ScVO4 (P-43m)
functional: r2SCAN
ε(0): 12.9

orthorhombic Tb2Si2O7 (terbium disilicate) (Pnma, orthorhombic)
functional: r2SCAN
ε(0): 9.7

orthorhombic KLi5Se3 (Imm2, orthorhombic)
functional: r2SCAN+rVV10
ε(0): 8.9

triclinic CsSnS3 (P-1, triclinic)
functional: r2SCAN+rVV10
ε(0): 8.6

B2SO6 (C2)
functional: r2SCAN+rVV10
ε(0): 4.6

tetragonal CsBaLaF6 (I4mm, tetragonal)
functional: r2SCAN
ε(0): 8.4

KNbWO6 (P1)
functional: r2SCAN
ε(0): 54.0

cubic AgTaO3 (silver tantalate) (F-43m, cubic)
functional: r2SCAN
ε(0): 288.4
lab value: AgTaO3 (R3c): static permittivity 150 (powder, dielectric measurement at 1 MHz)

rhombohedral NaScZr2N4 (R-3m, rhombohedral)
functional: r2SCAN
ε(0): 33.8

epsilon-vanadyl phosphate (Cc, monoclinic)
functional: r2SCAN
ε(0): 12.2

monoclinic Ca3MoO6 (P2_1/c, monoclinic)
functional: HSE06
ε(0): 34.2

orthorhombic CdSiP2 (cadmium silicon phosphide) (Pca2_1, orthorhombic)
functional: r2SCAN+rVV10
ε(0): 12.0

monoclinic Cs2NaAsO4 (P2_1/m, monoclinic)
functional: r2SCAN
ε(0): 7.9

monoclinic YScCl3 (C2/m, monoclinic)
functional: r2SCAN+rVV10
ε(0): 9.5

tetragonal C3N4 (carbon nitride) (I-42m, tetragonal)
functional: r2SCAN
ε(0): 7.1

tetragonal ScTaO4 (scandium tantalate) (I4_1md, tetragonal)
functional: PBEsol
ε(0): 40.9

orthorhombic ordered Na0.25Li0.75I (Pmn2_1, orthorhombic)
functional: r2SCAN+rVV10
ε(0): 4.6

orthorhombic Li2Ti2O5 (lithium dititanate) (Ccc2, orthorhombic)
functional: r2SCAN
ε(0): 6.8

orthorhombic lithium indium selenide
functional: r2SCAN
ε(0): 8.1
lab value: static permittivity 8.5 (orthorhombic)

Na5LuW4O16 (C2/m)
functional: LDA
ε(0): 6.7

hexagonal Tb3CuSnSe7 (P6_3, hexagonal)
functional: r2SCAN
ε(0): 16.7

tetragonal CdAu2Se4 (P-4, tetragonal)
functional: r2SCAN+rVV10
ε(0): 13.9

orthorhombic PbSnF4 (lead tin fluoride) (Aem2, orthorhombic)
functional: r2SCAN+rVV10
ε(0): 37.4

monoclinic NaOH (sodium hydroxide) (P2_1/c, monoclinic)
functional: r2SCAN+rVV10
ε(0): 6.8

orthorhombic K2TeSe2 (Cmc2_1, orthorhombic)
functional: r2SCAN+rVV10
ε(0): 13.1

monoclinic LiSc(CN2)2 (C2/m, monoclinic)
functional: r2SCAN+D4
ε(0): 12.8

trigonal Ca3Cu2Zn2P4 (P-3m1, trigonal)
functional: r2SCAN
ε(0): 18.0

monoclinic HgAlS2 (P2_1/c, monoclinic)
functional: r2SCAN+rVV10
ε(0): 11.4

monoclinic TeSeO4 (P2_1, monoclinic)
functional: r2SCAN+rVV10
ε(0): 26.0

hexagonal CaTb4Si3O13 (P6_3, hexagonal)
functional: r2SCAN
ε(0): 14.5

monoclinic CsAuSe3 (C2/c, monoclinic)
functional: r2SCAN+rVV10
ε(0): 9.2

Ruddlesden-Popper SrLa2Al2O7 (I4/mmm)
functional: r2SCAN
ε(0): 22.0
lab value: SrLa2Al2O7 (alloy, I4/mmm): static permittivity 18.8 (microwave dielectric measurement)